Ti3Sr2BaO9 (#164), (0001) in-plane biaxial strain of +1% by DFT-PBE -> calculated smallest direct gap 1.930 eV
monoclinic KO3Cl by DFT-PBEsol (remark: without LO-TO splitting) -> highest optical phonon frequency at Γ 936 cm⁻¹ [measured: highest zone-centre phonon = 982 cm⁻¹ (Raman)]
Fe2CoPd (R-3m) by PET-OMat-S (machine-learned potential) (remark: without LO-TO splitting) -> highest optical phonon frequency at Γ 247 cm⁻¹
Bi2GaTl (#156) by DFT-PBEsol (remark: doubtful: it includes the strain energy of another functional's geometry) -> E_form 0.21 eV per atom